Calculated properties

1. yttrium dicarbide (P6/mmm): MACE-MPA-0 (machine-learned potential) volume 10.2 Å³ per atom; vs measured: YC2 (I4/mmm): volume 13.95 Å³/atom (diffraction)
2. Al₄Mo₃Rh (Cmmm), at the lattice parameters of Ru₃RhAl₄: r²SCAN mean distance to the nearest neighbour 2.517 Å, mean distance from the Mo site to its 8 nearest neighbours 2.618 Å
3. Cs3KPb4O6 (R3): GW (G0W0@r2SCAN) computed band gap 2.78 eV
4. AlCr₂Mn₃ (P4/mmm), P = 20 GPa: PET-OMat-S (machine-learned potential) volume 10.6 Å³ per atom